the study of a defect (r2SCAN, against HSE06's band edges) run on monoclinic ordered Sc0.25Ga0.75N (Cm), H interstitial finished: E_f(defect) at E_F = (E_V + E_C)/2 for the most favorable chemical potentials = 0.83 eV
r2SCAN+rVV10 run on hexagonal dysprosium copper tin selenide (Dy3CuSnSe7) (P63) finished: compression modulus = 59 GPa
r2SCAN+U run on monoclinic VSiO3 (C2/c) finished: compression modulus = 148 GPa
hybrid DFT (HSE06) run on Si6O11(C4H10N2)(OH)2 (C2/c) finished: mean atomic volume = 11.9 Å³ per atom [expt.: volume 10.09 Å³/atom (diffraction)]
the study of doping limits (r2SCAN, against HSE06's band edges) run on orthorhombic Cu3NbTe2S2 (Cmm2) finished: n-type doping limit below the conduction band minimum = 0.26 eV, p-type pinning level E_pin − E_VBM = -0.12 eV, max(n-type doping limit below CBM, p-type doping limit above VBM) = 0.26 eV
DFT (r2SCAN) run on Nb32CN39 (I4/m), no spin finished: E_form = -1.21 eV/atom
DFT (r2SCAN) run on NbVMo2B4 (Amm2) finished: calculated bandgap = 0.00 eV
r2SCAN+rVV10 run on rhombohedral GaSiSe (R-3m) finished: calculated bandgap = 1.15 eV
an optimally tuned hybrid (PBE-based, with a spin-orbit correction) run on orthorhombic lanthanum indium oxide (La3InO6) (Cmc21) finished: calculated band gap indirectness (E_dir − E_g) from the optimally tuned hybrid = 0.15 eV
r2SCAN+U+rVV10 run on cubic copper cobalt oxide (Cu2CoO4) (Fd-3m) finished: shear modulus G = 64 GPa, elastic modulus (E) = 173 GPa
DFT (r2SCAN) run on hexagonal SiP2O7 (P63/m) finished: crystal density = 2.90 g/cm3, decomposition energy (negative if stable) = 6 meV/atom, E_coh = 5.61 eV/atom [expt.: SiP2O7 (AIII, monoclinic, P21/c): density 3.046 g/cm³ (single crystal, X-ray density, X-ray diffraction)]
DFT (r2SCAN) run on monoclinic potassium niobium fluoride (K2Nb3F9) (C2/m) finished: total magnetic moment per atom = 0.00 Bohr magnetons per atom
r2SCAN, against HSE06's band edges run on Ge3SiO8 (P3221), interstitial Li finished: defect donor level below the conduction band edge = 0.94 eV, deepest defect energy level (above the VBM or below the CBM, whichever is closer) = 0.94 eV
an optimally tuned hybrid run on monoclinic thulium silver tungsten oxide (TmAgW2O8) (P2/c) (remark: 4f levels left out) finished: calculated bandgap = 4.46 eV
DFT (r2SCAN) run on triclinic ordered Sr2Ge0.125Si0.875O4 (P1), (111) surface plane finished: E_surf = 0.93 J/m²
DFT (r2SCAN) run on hexagonal Ta2SiC (P63/mmc), dilute solid solution of calcium finished: dissolution energy of calcium = 1.03 eV, enthalpy of solution of Ca at saturation = 2.03 eV, misfit volume of Ca = 7.5 Å3
r2SCAN+U run on monoclinic molybdenum oxide (Mo9O26) (P2/c) finished: O vacancy formation energy E_vac at the surface = 2.62 eV
hybrid DFT (HSE06) run on triclinic iron indium aluminum antimonide (FeIn3Al8Sb12) (P1) finished: calculated bandgap = 0.71 eV
DFT (r2SCAN) run on orthorhombic Y-Co-Sn compound YCoSn (Pnma) finished: shear modulus G = 51 GPa, elastic modulus (E) = 126 GPa
DFT (r2SCAN) run on cubic titanium gallium hydride (Ti3GaH) (Pm-3m), (100) surface plane finished: E_surf = 1.96 J/m²
r2SCAN+rVV10 run on Cd4TeS3 (R3m), (11-20) surface finished: semilocal electron affinity χ = E_vac − E_C = 4.87 eV, VBM depth below vacuum (semi-local functional) = 5.08 eV
the study of a defect (r2SCAN, against HSE06's band edges) run on monoclinic ordered AgGaSe1.5S0.5 (C2), substitutional B on the Ga site finished: E_f(defect) at E_F = (E_V + E_C)/2 for the most favorable chemical potentials = 0.79 eV
the study of doping limits (r2SCAN+rVV10, against HSE06's band edges) run on tetragonal copper mercury gallium selenide (CuHg2GaSe4) (I-42m) finished: n-type doping limit below the conduction band minimum = -0.26 eV, p-type pinning level E_pin − E_VBM = 0.20 eV, min(n-type doping limit below CBM, p-type doping limit above VBM) = -0.26 eV
r2SCAN+rVV10 run on Pd3Se4 (Fd-3m) finished: compression modulus = 102 GPa